Calculated properties

Ca₆Sn₂O (P3̄m1)
functional: GGA-PBEsol
B_0: 41 GPa

NiAl2 (Fm-3m)
functional: r2SCAN meta-GGA
B_0: 122 GPa

TaNbB₄ (P6/mmm), 2:2 superlattice
functional: r2SCAN meta-GGA
B_0: 306 GPa

LiNbO3-type magnesium titanium trioxide (R3c)
functional: rigid-ion Morse (force field)
B_0: 195 GPa
experimental value: MgTiO3 (R-3): bulk modulus = 161 GPa (single crystal, high-pressure single-crystal X-ray diffraction)